We ran PBEsol on ZrVSe4 (Pc) (+0.8% biaxial strain in the (001) plane) and found that its a-axis lattice constant is 6.291 Å, its b is 6.376 Å, its c is 6.495 Å, its density ρ is 5.920 g/cm³, its nearest-neighbor distance averaged over all atoms is 2.531 Å and its shortest Zr–neighbor distance in the first coordination shell is 2.557 Å.

We ran PBEsol on HfGeSi2O8 (P2221) and found that its volume per atom is 10.4 Å^3/atom.

When CoAl2 (P-3m1) is calculated with PBEsol, the volume per atom is 13.3 Å^3/atom.

We ran PBE on ZrGeSiO6 (P2) and found that its density ρ is 2.856 g/cm³, its nearest-neighbor distance averaged over all atoms is 1.708 Å, its a-axis lattice constant is 5.357 Å, its b is 6.167 Å, its c is 5.690 Å and its β (conventional cell) is 117.1 degrees.

We ran PBE on ZrTiGe2 (R-3m) (-0.8% uniaxial strain along [0001]) and found that its ⟨ε_⊥⟩ is 0.347 %.

When HfTa2C3 (P-3m1) is calculated with rSCAN, the electronic density of states near the Fermi level (within about 0.4 eV) is 0.269 states/eV per atom.

When V2O3 (Pnma) is calculated with PBE, the density ρ is 5.273 g/cm³, the nearest-neighbor distance averaged over all atoms is 2.010 Å, the a-axis lattice constant is 7.243 Å, the b is 2.728 Å, the c is 9.555 Å and the mean distance between the vanadium site and the 7 closest atoms is 2.105 Å. Experimentally, V2O3 (rhombohedral, R-3c) has a density of 5.01 g/cm³ (X-ray density).

We ran r2SCAN on GaAlNSb (Pmm2) and found that its E_form is -0.19 eV/atom.

We ran r2SCAN on half-Heusler MgNiBi (F-43m) and found that its electronic density of states near the Fermi level (within about 0.2 eV) is 0.473 states/eV per atom and its ⟨v_F⟩ is 6.948 10⁵ m/s.

We ran PBE on RuCoSn2 (P21) and found that its a-axis lattice constant is 5.121 Å, its b is 5.146 Å, its c is 5.144 Å, its density ρ is 9.736 g/cm³, its nearest-neighbor distance averaged over all atoms is 2.639 Å and its β (conventional cell) is 90.28 degrees.

We ran LDA on YScAlInN4 (Cm) and found that its electron band mass is 0.40 m_0.

When an ultrathin sheet of NbWReS6 (+0.5% uniaxial strain in its plane, at right angles to a shortest lattice vector) is calculated with HSE06@PBE (remark: doubtful: the step to a band edge, which was taken from another method's bands, may not hold here), the EA is 4.11 eV.

When RuCo2PtSi8 (P4/mmm) is calculated with SCAN, the electronic density of states near the Fermi level (within about 0.4 eV) is 0.278 states/eV per atom.

We ran PBEsol on CPb3 (Pm) and found that its shortest C–neighbor distance in the first coordination shell is 1.286 Å and its d_max from C to its first coordination shell is 2.289 Å.

We ran PBE+SOC on bcc In and found that its volume per atom is 27.7 Å^3/atom. In experiments on In (I4/mmm), the volume is 26.14 Å³/atom (diffraction).

When LiBiV4O12 (P-1) (at 5 GPa) is calculated with LDA+U, the harmonic average of the effective mass of holes over crystal directions is 0.785 m_0.

When 4H-SiC (+0.8% uniaxial strain along [1-100]) is calculated with HSE06, the calculated minimum direct band gap is 4.378 eV. Experimentally, unstrained SiC (3C, F-43m) has a smallest direct gap of 6.0 eV (298 K).

We ran PBE on orthorhombic WP2 (+1.2% shear strain between [010] and [001]) and found that its electronic density of states near the Fermi level (within about 0.2 eV) is 0.181 states/eV per atom.

When InGa2N3 (I-4m2) is calculated with PET-OMat-S (machine-learned potential), the lowest zone-center optical phonon frequency (negative if imaginary) is 123.8 1/cm.

We ran SevenNet-0 (machine-learned potential) on Ta2VN3 (P-3m1) (at 1.5 GPa) (remark: doubtful: it relaxed to a cell whose proportions differ from the given one's by over 8%) and found that its volume per atom is 10.0 Å^3/atom.

When TaNb2MoCo8 (R3m) (+1% biaxial strain in the (0001) plane) is calculated with PBEsol, the volume per atom is 12.2 Å^3/atom.

When HfZrN2F2 (P-4m2) is calculated with PBE, the harmonic average of the effective mass of holes over crystal directions is 1.550 m_0.

We ran r2SCAN on InBa2NbO6 (P4/mmm) and found that its a-axis lattice constant is 4.143 Å, its c is 8.433 Å, its density ρ is 6.635 g/cm³, its nearest-neighbor distance averaged over all atoms is 2.184 Å, its shortest Ba–neighbor distance in the first coordination shell is 2.850 Å and its d_max from Ba to its first coordination shell is 3.065 Å.

We ran SevenNet-0 (machine-learned potential) on Pb3SSe2 (C2/m) and found that its E_form is -0.56 eV/atom.